When Al1 Bi1 Ga1 N1 [No. 25] is calculated with PET-MAD-S 1.6 (machine-learned potential) (remark: without LO-TO splitting), the highest zone-center phonon is 743 cm⁻¹.
We ran SevenNet-l3i5 (machine-learned potential) on LiCo2Tl [P63/mmc] (remark: without LO-TO splitting) and found that its highest zone-center phonon is 324 cm⁻¹.
When Cd1 Te1 (ε_[001] = -0.5%, uniaxial) is calculated with PBE (remark: without LO-TO splitting), the highest zone-center phonon is 146 cm⁻¹. As measured, unstrained Cd1 Te1 (F-43m) has a highest zone-centre phonon of 141 cm⁻¹ (Raman scattering).
We ran PBEsol on Ca3 In1 [No. 225] ((111) plane strained biaxially by +1.5%, remaining dimensions unchanged) (remark: without LO-TO splitting) and found that its highest zone-center phonon is 184 cm⁻¹.